| crystal | symmetry | system | method | remark | net moment [μB/atom] | experimental value |
|---|---|---|---|---|---|---|
| VTeF2 | P4/mmm | on the lattice of TaTeF2 | WC | - | 0.30 | - |
| Mn2SbBr | R3m | - | r2SCAN+rVV10 | - | 0.00 | - |
| antiperovskite Fe3GaN | - | - | PBE | - | 1.05 | - |
| NiHgF3 | Pm-3m | spins alternating (111) planes | HSE06 | - | 0.00 | - |
| PdCo3 | Cmmm | - | PBE | - | 1.39 | - |
| MnBi | P63/mmc | -0.75% biaxial strain in the (11-20) plane | LDA | - | 1.51 | MnBi (P63/mmc): net moment = 2.05 μB/atom (at 5 K, by magnetometry, on a single crystal) |
| NaLiCr2F8 | Immm | +1.6% biaxial strain in the (100) plane | PBEsol | - | 0.50 | - |
| TiCo | P4/mmm | at 9 GPa | PBE | - | 0.36 | - |
| Fe5Co4Pd | P4/mmm | - | r²SCAN | - | 2.29 | - |
| Mn3Co3Sn2 | P-4m2 | -2.4% biaxial strain in the (001) plane, other dimensions held | rSCAN | - | 1.78 | - |
| Mn6PbGe | P4/mmm | - | PBEsol | not the ground state | 1.76 | - |
| hcp Co | P63/mmc | +1.6% biaxial strain in the (0001) plane | AM05 | - | 1.54 | unstrained Co (P63/mmc): saturation moment per atom = 1.72 μB (bulk) |
| perovskite SrCoO3 | - | - | HSE06 | - | 0.83 | net moment = 0.5 μB/atom (on a bulk sample) |
| L21 Fe2CoGa | Fm-3m | - | r²SCAN | - | 1.80 | saturation moment per atom = 1.27 μB (L2_1) |
| Co3NiCu2 | Cm | +1% uniaxial strain along [010] | RPBE | - | 0.94 | - |
| ordered NaCrP0.25As0.75 | Pmm2 | - | SCAN | - | 0.91 | - |
| LaVO3 | Pnma | - | PBE | - | 0.40 | - |
| Ba2FeNbO6 | P4/mmm | -3% biaxial strain in the (110) plane | LDA | not the ground state | 0.32 | - |
| YCo2NiSn2 | P-62m | - | PBE | - | 0.16 | - |
| VWO4 | Pc | - | PBEsol | - | 0.19 | - |
| MnFeCoGa | F-43m | - | PBEsol | - | 0.76 | saturation moment per atom = 0.8 μB (5 K, SQUID magnetometry) |
| Mn5In3O14 | P31m | - | PBE+U | - | 0.73 | - |
| NdZn2Si2 | I4/mmm | on the lattice of NdNi2Si2 | PBEsol | - | 0.73 | - |
| TiNi3 | Pm-3m | on the lattice of FeNi3 | PBEsol | - | 0.00 | - |